Computed values

crystal	symmetry	system	functional	remark	result	lab value
rubidium niobate	No. 160	-	HSE06+BSE	-	binding energy Eb of the lowest-energy direct exciton 0.876 eV; energy of the lowest optically active exciton 4.117 eV; refractive index n at 589 nm with electron-hole interaction 2.272	-
NiCu	No. 59	-	PBEsol	-	N(E) within ~0.4 eV of EF 1.275 states/eV per atom; near-EF spin polarization -21.80 %; max. atomic spin moment ms 0.234 Bohr magnetons	-
MoPdNi2Ge2	No. 99	-	HSE06	-	mean atomic volume 13.4 Å³/atom	-
Ti2CN	P63/mmc	-	BEEF-vdW	-	mean atomic volume 10.2 Å³/atom	-
VAu	No. 129	-	LAK	doubtful	average Fermi velocity 3.704 10⁵ m/s	-
SrAlPt2Ga4	No. 38	in the unit cell of SrMgPt2Ga4	PBEsol	-	calculated Eg 0.00 eV	-
Nb3Ru6Mn2Fe	No. 71	-	HSE06	-	calculated Eg 0.00 eV	-
In3GaSe2S2	R3m	-	rev-vdW-DF2	-	effective mass of electrons 0.10 m_0	-
CaAgCu	P4/nmm	-	MACE-MPA-0 (machine-learned potential)	-	elastic stiffness constant C44 24.48 GPa; Poisson's ratio (Voigt–Reuss–Hill average) 0.314; polycrystalline longitudinal sound velocity 3.591 km s⁻¹; aggregate shear-wave velocity VS 1.871 km s⁻¹; Debye temperature (elastic) 223.0 K	-
ScRh2Cu	P4/mmm	-	PET-OMat-S (machine-learned potential)	-	mean atomic volume 14.7 Å³/atom	-
titanium orthosilicate	No. 82	-	SevenNet-l3i5 (machine-learned potential)	-	min. optical phonon freq. at Γ (imag. as negative) 28.74 cm^-1	-
Sc2InAl3N6	No. 164	-	PET-OMAD-S (machine-learned potential)	-	mean atomic volume 9.9 Å³/atom	-
Sn3S4Se2	No. 12	-	HSE06+D3(BJ)	without LO-TO splitting	maximum zone-center phonon frequency (no LO-TO splitting) 337 cm^-1	-
BaSrGe	No. 216	-	PET-OMat-S (machine-learned potential)	-	formation energy -0.48 eV/atom	-
MgCdTe2	No. 26	-	LDA	-	formation energy -0.55 eV/atom	-
Cu2ZnCdV2O8	No. 12	-	r2SCAN+D3(BJ)	-	mean atomic volume 11.5 Å³/atom	-
VMn3	No. 221	-	PBEsol	-	formation energy 0.04 eV/atom	-
ZnInGaSe4	I-4	-	N12	doubtful	direction-averaged optical dielectric constant 7.506; isotropically averaged refractive index n(λ → ∞) 2.740	-
gallium nitride	-	(10-10) plane strained biaxially by +3%, remaining dimensions unchanged	GAM	doubtful	static εr 13.0	unstrained GaN (wurtzite, P63mc): static permittivity = 8.9
Ti3Cu4Ga2	P-62m	-	MACE-MPA-0 (machine-learned potential)	without LO-TO splitting	maximum zone-center phonon frequency (no LO-TO splitting) 245 cm^-1	-
Be2Al2Si2P5N	No. 1	-	r2SCAN	-	D_calc 2.571 g/cm3; ⟨dNN⟩ 2.044 Å; lattice parameter a 6.166 Å; b-axis lattice constant 6.166 Å; c-axis lattice parameter 6.787 Å; mean bond length at the N site for 4-fold coordination 1.917 Å	-
ScHfNi	P4/nmm	-	PET-OMat-S (machine-learned potential)	-	shear modulus (VRH average) 34.21 GPa; Young's modulus (Voigt–Reuss–Hill average) 91.43 GPa; elastic stiffness constant C11 132.7 GPa; elastic stiffness constant C12 63.47 GPa; elastic stiffness constant C13 72.44 GPa; elastic stiffness constant C33 162.6 GPa	-
K2PdO2	No. 71	-	PBEsol	-	mean atomic volume 15.9 Å³/atom	-
HfZr3Ta2Nb2Ge4	No. 5	-	r2SCAN	-	D_calc 9.636 g/cm3; ⟨dNN⟩ 2.769 Å; lattice parameter a 5.464 Å; b-axis lattice constant 14.90 Å; c-axis lattice parameter 5.464 Å; conventional unit cell angle β 90.92 degrees	-
Cs2ThIBr5	Cm	-	r2SCAN	-	direction-averaged optical dielectric constant 3.077; isotropically averaged refractive index n(λ → ∞) 1.754	-
Zr4CN2	I-4m2	-	PBEsol	-	mean atomic volume 13.9 Å³/atom	-
galena (PbS)	Fm-3m	+1.5% uniaxial strain along [110]	r2SCAN+rVV10	-	mean atomic volume 26.4 Å³/atom	unstrained PbS (Fm-3m): volume = 26.06 Å³/atom (250 K, diffraction)
In5P4As	No. 44	-	HSE06	-	calculated Eg 1.16 eV	-
InVO4	F-43m	-	PET-OMat-S+D3(BJ) (machine-learned potential)	-	mean atomic volume 27.2 Å³/atom	InVO4 (Cmcm): volume = 13.53 Å³/atom (diffraction)
Ca2ScRuO6	Fm-3m	-	PBEsol	not the ground state; doubtful; without LO-TO splitting	maximum zone-center phonon frequency (no LO-TO splitting) 860 cm^-1	-
HP-bismuth oxide	No. 159	+0.8% biaxial strain parallel to (0001)	PBEsol	-	mean atomic volume 15.6 Å³/atom	unstrained Bi2O3 (P-421c): volume = 16.91 Å³/atom (diffraction)
Zr3IrNi2Zn3	No. 189	-	MACE-MPA-0 (machine-learned potential)	-	elastic stiffness constant C44 64.19 GPa; Poisson's ratio (Voigt–Reuss–Hill average) 0.350; polycrystalline longitudinal sound velocity 4.733 km s⁻¹; aggregate shear-wave velocity VS 2.271 km s⁻¹; Debye temperature (elastic) 299.4 K	-